DFT results

At the r²SCAN level, ZrSi2O6 [C222] shows an average volume per atom of 17.0 Å³ per atom.
According to PET-MAD-S 1.6 (machine-learned potential), HfSiC2 [P3m1] (-1% biaxial strain in the (11-20) plane) has an average volume per atom of 12.9 Å³ per atom.
At the r²SCAN level, zinc-blende InAs [F-43m] (+0.75% biaxial strain in the (110) plane) shows an average volume per atom of 28.8 Å³ per atom. When unstrained InAs (F-43m) is measured, the volume is 27.79 Å³/atom (diffraction).
According to PET-OMAD-S (machine-learned potential), tetragonal NaTaO3 [P4/mbm] has an average volume per atom of 11.9 Å³ per atom. When NaTaO3 (Pnma) is measured, the volume is 11.74 Å³/atom (diffraction).